Simulation summary

Compound	Space group	Theory	Remark	Calculated E_gap [eV]	experimental value
trigonal TaNb₃Mo₂C₃	P3m1	LDA	-	0.00	-
hexagonal MoSSe	P6̄m2	GFN1-xTB (tight binding)	doubtful: it relaxed to a cell whose proportions differ from the given one's by over 8%	0.00	MoSSe (P3m1): band gap = 1.96 eV (film, 1 layer, 13 K, scanning tunnelling spectroscopy)